formula & space group & case & experimental value & method & remark & result \\
\hline
ordered SnS$_{1.5}$Se$_{0.5}$ & P3m1, No. 156 & biaxially strained by -1% in the (0001) plane & - & PBE0@PBE & - & computed band gap 1.91 eV \\
Mn$_3$CaTe$_4$ & P-3m1, No. 164 & - & - & DFT (PBE) & not the ground state & volume 25.4 Å³ per atom \\
Ge$_5$C$_3$ & P3m1, No. 156 & P = 12 GPa & - & DFT-LDA & - & density of states within about 0.2 eV of the Fermi energy 0.244 states/eV per atom \\
CoS2 & Pa-3 & no spin & CoS2 (Pa-3): volume 14.16 Å³/atom (295 K, diffraction) & DFT (PBEsol) & - & volume 13.0 Å³ per atom \\
ordered In$_{0.25}$Ga$_{0.75}$N & P-4m2, No. 115 & biaxially strained by -1.2% in the (001) plane & - & GFN1-xTB (tight binding) & - & volume 13.7 Å³ per atom \\
YCaPS & P4/mmm, No. 123 & -2.4% (100) biaxial strain, out-of-plane dimension fixed & - & DFT (PBE) & - & density of states within about 0.2 eV of the Fermi energy 0.036 states/eV per atom \\
Al$_{10}$MoNb & P312, No. 149 & - & - & vdW-DF-cx & - & volume 15.7 Å³ per atom \\
ordered WS$_{1.5}$Se$_{0.5}$ & - & 2D sheet, +3% uniaxial strain along the shortest lattice vector, other dimensions fixed & - & HSE06@PBE & doubtful & ionization potential 5.57 eV \\